Computed values

ferroelectric orthorhombic zirconium dioxide (-1.2% [100] uniaxial strain) was studied in HSE06@PBE, where its computed energy band gap equals 5.83 eV. Experimentally, unstrained ZrO2 (P21/c) has a band gap of 5.5 eV.